* tetragonal zircon BVO (I4_1/amd, no. 141): DFT-LDA calculated minimum direct energy gap 2.42 eV
* Mg2Cu (Fddd): r²SCAN0 cell volume per atom 18 A^3/atom [measured: volume = 18.22 Å³/atom (diffraction)]
* trigonal cesium antimony bromide (P-3m1, no. 164): optB86b-vdW cell volume per atom 37 A^3/atom [measured: volume = 37.80 Å³/atom (diffraction)]
* rhombohedral bismuth: optB88-vdW cell volume per atom 36 A^3/atom [measured: volume = 35.39 Å³/atom (diffraction)]